First-principles data

Formula  Space group  Case  Functional  Remark  Result  experiment
tantalum tungsten oxide TaW2O8  #38  +1.6% uniaxial strain along [010]  PBEsol  -  mean atomic volume 11.7 Å^3/atom  -
tungsten titanium oxide WTiO4  #65  +1.5% biaxial strain in the (001) plane, other dimensions held  PBEsol  -  density of electronic states g(E) within roughly 0.2 eV on either side of the Fermi level 0.603 states/eV per atom; energy relative to the unstrained structure 7.812 meV/atom; mean biaxial stress (tension positive) 8.207 GPa  -
mercury zinc sulfide HgZnS2  #156  -  LDA  -  mean atomic volume 21.6 Å^3/atom  -
rocksalt silver chloride  #225  +0.5% biaxial strain in the (001) plane  PBEsol+D3(BJ)  -  harmonic mean of the directional hole effective masses 0.632 mₑ; energy relative to the unstrained structure 0.341 meV/atom; mean biaxial stress (tension positive) 0.531 GPa  -
MoSi2-type Au2Al  -  -3% uniaxial strain along [001], other dimensions held  PET-OMat-S (machine-learned potential)  without LO-TO splitting  highest-frequency Γ mode without LO–TO splitting 193 cm⁻¹  -
Cu-Al compound Cu2Al3  #164  +1.6% biaxial strain in the (0001) plane, other dimensions held  EAM (force field)  without LO-TO splitting  highest-frequency Γ mode without LO–TO splitting 282 cm⁻¹  -
calcium strontium titanium oxide CaSrTi2O6  #99  -3% biaxial strain in the (001) plane  MACE-MPA-0 (machine-learned potential)  -  mean atomic volume 13.1 Å^3/atom  -
Li2O (lithium oxide)  #225  -1.6% biaxial strain in the (111) plane  MACE-MPA-0+D3(BJ) (machine-learned potential)  -  mean atomic volume 7.8 Å^3/atom  unstrained Li2O (Fm-3m): volume 8.19 Å³/atom (diffraction)
HfTiO4  I-4m2  +1.5% biaxial strain in the (001) plane, other dimensions held  PBE  -  lowest ω_opt(Γ) (< 0 if imaginary) -204.7 cm⁻¹; mean electronic dielectric constant ε∞ 5.433; n∞ (orientational average) 2.331; signed birefringence (nε − nω) -0.137  HfTiO4 (orthorhombic, Pbcn): refractive index 2.08 (film, at 550 nm, as deposited, XPS Hf:Ti 0.48:0.52)
GeSSe  #5  I212121 order  PBEsol  -  a-axis lattice constant 8.034 Å; unit-cell edge length b 9.327 Å; c lattice constant 5.583 Å; mass per unit volume 4.053 g/cm^3; average nearest-neighbor distance ⟨dNN⟩ 2.287 Å  GeSSe (α): density 4 g/cm³
Mo4SSeTe6  #6  +1% uniaxial strain along [010], other dimensions held  LDA  -  calculated energy gap 0.26 eV  -
Ba-Zr-In compound BaZrIn6  #123  +1% uniaxial strain along [001]  PET-MAD-S 1.6 (machine-learned potential)  -  mean atomic volume 26.2 Å^3/atom  -